DFT results

Calculations on the (11-20) facet of ordered MgCl1.5Br0.5 (#187) (8.6 Å film) with DFT-LDA yield an ionisation energy of 6.73 eV.

With DFT (PBE), we obtain for a neutral S-on-Se antisite in Zn2SSe (P-4m2) (32-atom cell) an average outward displacement of the defect's nearest neighbors of -0.088 angstrom and a greatest distance moved by any host atom of 0.088 angstrom.

Calculations on HfGeSi4N8 (I-4) with DFT (PBEsol) yield an effective mass of electrons of 0.52 m₀.

Calculations on In2ScGaZn2O8 (Pm) with DFT-LDA (remark: doubtful: it includes the strain energy of another functional's geometry) yield a mixing energy relative to InGaZnO4 and InScZnO4 in the R3m structure of 1.126 meV per atom.

Calculations on cristobalite-type BAsO4 with SevenNet-0+D3(BJ) (machine-learned potential) yield an atomic volume of 11.7 Å³/atom. When BAsO4 (I-4) is measured, the volume is 11.26 Å³/atom (diffraction).

With MACE-MPA-0 (machine-learned potential), we obtain for a neutral Cu interstitial in La2Y2Lu2O9 (P3m1) (45-atom cell, from the pure elements) a formation enthalpy of 2.67 eV.

Calculations on LaYAg2W4O16 (C2) with SevenNet-0 (machine-learned potential) yield an atomic volume of 14.0 Å³/atom.

Calculations on NiFe (#99) with DFT (PBE) yield an atomic volume of 11.3 Å³/atom. When NiFe (P4/mmm) is measured, the volume is 11.49 Å³/atom (diffraction).

Calculations on ordered Mg0.5Zn0.5SnO3 (#146) with DFT (PBEsol) yield a static dielectric constant ε_0 of 12.7.

With DFT (PBE), we obtain for the neutral indium vacancy (V_In) in zinc blende InSb (32-atom cell) an average outward displacement of the defect's nearest neighbors of -0.463 angstrom and a greatest distance moved by any host atom of 0.463 angstrom.

Calculations on Mo3GeSi5 (#8) with DFT (PBEsol) yield a mean bond length at the Mo site for 10-fold coordination of 2.622 angstrom.

With HSE06@PBE, we obtain for a fluorine-for-oxygen substitution (F_O) (4-fold site) in Na4SeSO8 (#22) (1 in 16) a calculated largest spacing between adjacent energy levels near the Fermi level of 3.322 eV, a calculated HOMO-LUMO gap of 2.066 eV, a total magnetization of the cell of 1 μB and a maximum local spin moment of 0.157 μB.

Calculations on NbVSn2O8 (#71) with HSEsol yield a maximum local spin moment of 1.844 μB.

Calculations on fcc Ni with SevenNet-l3i5 (machine-learned potential) yield a Hill shear modulus of 85.90 GPa, a polycrystalline Young's modulus (Hill) of 227.6 GPa, an elastic stiffness coefficient c11 of 282.9 GPa, an elastic stiffness coefficient c12 of 183.3 GPa, an elastic stiffness coefficient c44 of 123.8 GPa and a Poisson's ratio from the Hill-averaged bulk and shear moduli of 0.325. Measurements on Ni (Fm-3m) find a shear modulus of 77 GPa, a Young's modulus of 199.5 GPa (293 K, unmagnetised, soft), a C11 of 246.5 GPa (fcc), a C12 of 147.3 GPa (fcc), a C44 of 124.2 GPa (single crystal, 300 K) and a Poisson's ratio of 0.31 (polycrystal, 295 K).

Calculations on the (100) facet of ordered Sc0.6Ga0.4N (#12) (7.0 Å film) with DFT-LDA yield an electron affinity of 4.03 eV.

With DFT (PBEsol), we obtain for a sheet of 1T-CrTe2 (P-3m1) (3 layers) a net magnetic moment μ of 0.83 μ_B/atom.

With LAK, we obtain for a bismuth-for-titanium substitution (Bi_Ti) in MgB2TiO6 (#148) (1 in 4) a total magnetization of the cell of 1 μB and a maximum local spin moment of 0.147 μB.

With HSEsol, we obtain for zinc-blende AlP (F-43m) a calculated smallest direct gap of 3.904 eV. In the lab, it shows a smallest direct gap of 3.55 eV (300 K).

Calculations on the (11-20) facet of wurtzite CdS (4.2 Å film) with DFT-LDA yield an electron affinity of 3.85 eV. When CdS (P63mc) is measured, the electron affinity is 4.8 eV (single crystal, photoemission).

With DFT (PBE), we obtain for the (001) facet of C49 TiSi2 (5.3 Å film) a work function Φ of 4.48 eV. When TiSi2 (Fddd) is measured, the work function is 3.95 eV.

With DFT (PBEsol), we obtain for neutral antisite nitrogen on the carbon sublattice (N_C) in Nb5C2N3 (#187) (40-atom cell) an average outward displacement of the defect's nearest neighbors of 0.002 angstrom and a greatest distance moved by any host atom of 0.015 angstrom.

Calculations on ordered Sn0.5Si0.25Ge0.25O2 (#47) with HSEsol yield a calculated electronic band gap of 2.80 eV.

Calculations on the (110) facet of Ba2YNbO6 (#225) (12.0 Å film) with DFT (PBE) yield an ionisation energy of 5.22 eV.

With non-SCC DFTB (tight binding), we obtain for the (100) facet of alpha-cristobalite SiO2 (#92) (12.7 Å film) a surface formation energy of 1.11 J/m2. As measured, SiO2 (amorphous) has a mean surface energy of 0.26 J/m² (296 K, total surface energy, anhydrous, heat of solution).